DFT results

Q: What does r2SCAN+D4 give for rutile stannic oxide?
A: The C$_{33}$ is 443 GPa, the C$_{44}$ is 101 GPa and the C$_{66}$ is 209 GPa.
In experiments on it, the C33 is 449 GPa (single crystal, ultrasonic pulse superposition), the C44 is 103.1 GPa (cassiterite (rutile structure), 298 K) and the C66 is 207.4 GPa (single crystal).

Task: estimate the DFT-LDA result for LuAu$_{2}$ (I4/mmm, tetragonal).
Answer: a-axis length 3.578 Å and lattice constant c 8.753 Å
As measured, it has a = 3.623, c = 8.875 Å (MoSi2 type).

Task: estimate the B3LYP result for CsCl-type ScPd.
Answer: a-axis length 3.333 Å
Measurements on it find a = 3.283 Å (experimental lattice constant quoted from earlier work).

Q: What does r2SCAN+rVV10 give for InPS$_{4}$ (I-4, tetragonal)?
A: The E$_{form}$ is -0.49 eV per atom.

Task: estimate the BLYP result for Ni$_{3}$Sn$_{4}$ (C2/m, monoclinic).
Answer: C$_{33}$ 116 GPa, C$_{44}$ 44.5 GPa and C$_{66}$ 36.2 GPa

Q: What does BLYP give for hydroxyl topaz (Al$_{2}$SiO$_{4}$(OH)$_{2}$) (Pnma, orthorhombic)?
A: The isotropic shear modulus is 94.6 GPa, the Young's modulus (isotropic average) is 232 GPa, the aggregate Poisson's ratio is 0.224, the C$_{11}$ is 312 GPa, the C$_{12}$ is 73.7 GPa and the C$_{13}$ is 106 GPa.

Task: estimate the rVV10 result for B2 nickel monoaluminide.
Answer: a-axis length 2.900 Å
As measured, it has a = 2.865 Å (CsCl type).

Task: estimate the DFT (PBE) result for NZP-type RbTi$_{2}$(PO$_{4}$)$_{3}$.
Answer: volume 13.6 Å³ per atom
Experimentally, it has a volume of 12.97 Å³/atom (295 K, diffraction).

Q: What does G0W0 from r2SCAN give for orthorhombic antimony(III) selenide (geometry optimized at the r²SCAN+rVV10 level)?
A: The calculated band gap E$_{g}$ is 1.47 eV.
Experimentally, it has a band gap of 1.2 eV (orthorhombic, 0 K, approximate).

Task: estimate the rev-vdW-DF2 result for barite-type barium chromate(VI).
Answer: E$_{form}$ -2.59 eV per atom
As measured, it has a formation enthalpy of -1428 kJ/mol (298 K).

Q: What does BEEF-vdW give for K2Hg(CN)4 (Fd-3m)?
A: The volume is 25.5 Å³ per atom.
In experiments on it, the volume is 23.61 Å³/atom (diffraction).

Task: estimate the PET-MAD, Reuss's bound at 300 K, on a structure that the potential relaxed and DFT didn't result for rock-salt titanium monocarbide (Fm-3m, cubic).
Answer: incompressibility 239 GPa
Experiment gives it a bulk modulus of 240 GPa.